r²SCAN+rVV10 gives MnCdMg2Te4 (Pnma) a volume per atom of 33.5 A^3/atom.
When Hg2Y (P6/mmm) is measured, the volume is 23.23 Å³/atom (diffraction). r2SCAN predicts that Hg2Y (P6/mmm) has a volume per atom of 23.8 A^3/atom.
Measurements on AgInTe2 (I-42d) find a volume of 33.02 Å³/atom (diffraction). r²SCAN+rVV10 gives AgInTe2 (I-42d) a volume per atom of 33.5 A^3/atom.
PBE predicts that LaB12 (Fm-3m) has a volume per atom of 8.5 A^3/atom.